r2SCAN+rVV10 predicts that AuSb2Te (R-3m) has a volume of 26.2 Å³/atom.
r2SCAN predicts that Nb5VMo6 (Immm) has a volume of 16.3 Å³/atom.
r2SCAN gives monoclinic Mn2Y2B2C (C2/m, No. 12) a volume of 13.8 Å³/atom.
r2SCAN gives tetragonal InCu2Ho2 (P4/mbm, No. 127) a volume of 20.5 Å³/atom.
r2SCAN+rVV10 predicts that tetragonal KRbH2Br4 (I422, No. 97) has a volume of 28.0 Å³/atom.
r2SCAN predicts that Mg2Pd3Sb (P-3m1) has a volume of 16.6 Å³/atom.
r2SCAN+rVV10 gives monoclinic (H3O)2SiF6·2H2O (P2_1/c, No. 14) a volume of 8.4 Å³/atom.
r2SCAN gives MgZnIn2 (P4/mmm) a volume of 21.2 Å³/atom.
r2SCAN predicts that Ce(PO4)Cl (C2/m) has a volume of 15.2 Å³/atom.
r2SCAN gives hexagonal PmHTe (P-6m2, No. 187) a volume of 21.1 Å³/atom.
r2SCAN+rVV10 predicts that monoclinic H2SO4 (P2_1/c, No. 14) has a volume of 9.8 Å³/atom. Experimentally, H2SO4 (C2/c) has a volume of 11.15 Å³/atom (diffraction).
r2SCAN+rVV10 predicts that monoclinic ScIBr (P2_1/m, No. 11) has a volume of 31.1 Å³/atom.
r2SCAN predicts that trigonal Al2Hf4CN (P-3m1, No. 164) has a volume of 16.1 Å³/atom.
r2SCAN+U predicts that monoclinic Gd3VO8H3 (P2_1/m, No. 11) has a volume of 11.2 Å³/atom.
r2SCAN gives tetragonal Mn3Ge (I4mm, No. 107) a volume of 13.8 Å³/atom.
r2SCAN+U predicts that Ba3Fe2TiO8 (Ama2) has a volume of 14.4 Å³/atom.